{"compound": "Au3Y3SeS5", "space_group": "R3", "method": "PET-OMat-S (machine-learned potential)", "shear modulus (Hill average) [GPa]": 12.11, "Young's modulus (Hill average) [GPa]": 33.40, "highest zone-centre vibration of the computed cell [cm⁻¹]": 292.3, "Poisson's ratio (Hill average)": 0.379, "longitudinal speed of sound in a polycrystal [km/s]": 3.211, "transverse speed of sound in a polycrystal [km/s]": 1.417}
{"compound": "ilmenite-type LiNbO3", "space_group": "R-3", "method": "PBEsol+D3(BJ)-ATM", "shear modulus (Hill average) [GPa]": 44.14, "Young's modulus (Hill average) [GPa]": 114.8, "elastic constant C11 [GPa]": 229.7, "elastic constant C12 [GPa]": 114.3, "elastic constant C13 [GPa]": 25.66, "elastic constant C33 [GPa]": 136.3, "experiment": "LiNbO3 (R3c): shear modulus = 68 GPa, Young's modulus = 170 GPa"}
{"compound": "cubic ordered Mg0.25Zn0.75O", "space_group": "Pm-3m", "method": "rigid-ion Morse (force field)", "shear modulus (Hill average) [GPa]": 110.0, "Young's modulus (Hill average) [GPa]": 275.2, "energy of mixing from ZnO and MgO in the Fm-3m structure [meV/atom]": 2.578, "Poisson's ratio (Hill average)": 0.251, "longitudinal speed of sound in a polycrystal [km/s]": 7.168, "transverse speed of sound in a polycrystal [km/s]": 4.134}
{"compound": "orthorhombic ordered In0.4Ga0.6As", "space_group": "Imm2", "method": "MACE-MPA-0 (machine-learned potential)", "shear modulus (Hill average) [GPa]": 25.28, "Young's modulus (Hill average) [GPa]": 65.89, "Poisson's ratio (Hill average)": 0.303, "Vickers hardness (empirical estimate) [GPa]": 3.817, "longitudinal speed of sound in a polycrystal [km/s]": 4.161, "transverse speed of sound in a polycrystal [km/s]": 2.210}
{"compound": "rhombohedral La2AlGaO6", "space_group": "R-3", "method": "MACE-MPA-0 (machine-learned potential)", "shear modulus (Hill average) [GPa]": 91.68, "Young's modulus (Hill average) [GPa]": 235.2, "highest zone-centre vibration of the computed cell [cm⁻¹]": 687.6, "energy of mixing from LaGaO3 and LaAlO3 in the R-3c structure [meV/atom]": 3.047}
{"compound": "trigonal In2AlAs2Sb", "space_group": "P3m1", "method": "PET-MAD-S 1.6+D3(BJ) (machine-learned potential)", "shear modulus (Hill average) [GPa]": 26.16, "Young's modulus (Hill average) [GPa]": 68.09, "elastic constant C11 [GPa]": 93.80, "elastic constant C12 [GPa]": 39.01, "elastic constant C13 [GPa]": 34.75, "elastic constant C33 [GPa]": 110.1}
{"compound": "monoclinic Pb3ZrHfSnO9", "space_group": "Cm", "method": "MACE-MPA-0 (machine-learned potential)", "shear modulus (Hill average) [GPa]": 55.08, "Young's modulus (Hill average) [GPa]": 143.6, "highest zone-centre vibration of the computed cell [cm⁻¹]": 728.0, "energy of mixing from Pb3ZrSn2O9 and Pb3ZrHf2O9 in the Cm structure [meV/atom]": -2.101}
{"compound": "orthorhombic InGa2Al2Sb5", "space_group": "Imm2", "method": "PET-OMAD-S+D3(BJ) (machine-learned potential)", "shear modulus (Hill average) [GPa]": 25.31, "Young's modulus (Hill average) [GPa]": 65.37}
{"compound": "monoclinic Mn2Fe3", "space_group": "C2/m", "method": "MEAM (force field)", "shear modulus (Hill average) [GPa]": 72.65, "Young's modulus (Hill average) [GPa]": 188.1}
{"compound": "trigonal PbGe2Si9C12", "space_group": "P3m1", "method": "PET-MAD-S 1.6 (machine-learned potential)", "shear modulus (Hill average) [GPa]": 159.3, "Young's modulus (Hill average) [GPa]": 377.4, "highest zone-centre vibration of the computed cell [cm⁻¹]": 857.5, "energy of mixing from PbSi3C4 and GeSi3C4 in the P-43m structure [meV/atom]": 4.307, "Poisson's ratio (Hill average)": 0.185, "longitudinal speed of sound in a polycrystal [km/s]": 9.430}
{"compound": "Al3InN4", "space_group": "P-43m", "method": "PET-OMat-S (machine-learned potential)", "shear modulus (Hill average) [GPa]": 101.3, "Young's modulus (Hill average) [GPa]": 254.0, "highest zone-centre vibration of the computed cell [cm⁻¹]": 673.0, "energy of mixing from InN and AlN in the F-43m structure [meV/atom]": 58.62, "Poisson's ratio (Hill average)": 0.254, "Vickers hardness (empirical estimate) [GPa]": 15.29}
{"compound": "rhombohedral YTaMo3W", "space_group": "R3m", "method": "MACE-MPA-0 (machine-learned potential)", "shear modulus (Hill average) [GPa]": 55.90, "Young's modulus (Hill average) [GPa]": 152.1, "highest zone-centre vibration of the computed cell [cm⁻¹]": 196.3, "energy of mixing from YTaW4 and YTaMo4 in the F-43m structure [meV/atom]": 2.038, "Poisson's ratio (Hill average)": 0.360, "longitudinal speed of sound in a polycrystal [km/s]": 4.785}
{"compound": "Co6Fe4NiPt", "space_group": "Fmm2", "method": "EAM (force field)", "shear modulus (Hill average) [GPa]": 42.84, "Young's modulus (Hill average) [GPa]": 118.4, "highest zone-centre vibration of the computed cell [cm⁻¹]": 299.9, "energy of mixing from Co3Fe2Ni and Co3Fe2Pt in the Pmm2 structure [meV/atom]": -3.433}
{"compound": "rhombohedral MgCdZn3S5", "space_group": "R3m", "method": "PET-OMat-S (machine-learned potential)", "shear modulus (Hill average) [GPa]": 25.64, "Young's modulus (Hill average) [GPa]": 67.48, "elastic constant C11 [GPa]": 96.05, "elastic constant C12 [GPa]": 46.19, "elastic constant C13 [GPa]": 37.72, "elastic constant C33 [GPa]": 115.4}
{"compound": "SbI3Cl2F6", "space_group": "P-1", "method": "SevenNet-0+D3(BJ) (machine-learned potential)", "shear modulus (Hill average) [GPa]": 3.27, "Young's modulus (Hill average) [GPa]": 8.70, "highest zone-centre vibration of the computed cell [cm⁻¹]": 558.4, "Poisson's ratio (Hill average)": 0.331}
{"compound": "cubic HgTe", "space_group": "F-43m", "method": "PBE+D4", "remark": "doubtful", "shear modulus (Hill average) [GPa]": 9.38, "Young's modulus (Hill average) [GPa]": 26.09, "elastic constant C11 [GPa]": 46.34, "elastic constant C12 [GPa]": 36.87, "elastic constant C44 [GPa]": 14.77, "Poisson's ratio (Hill average)": 0.391, "experiment": "shear modulus = 14.6 GPa (290 K, Hill average from single-crystal stiffnesses), Young's modulus = 39.4 GPa (290 K, Hill average from single-crystal stiffnesses), C11 = 53.6 GPa (zinc blende, 300 K), C12 = 38.1 GPa (zincblende, 290 K), C44 = 20.4 GPa (single crystal, 290 K), Poisson's ratio = 0.344 (isotropic average of measured elastic constants)"}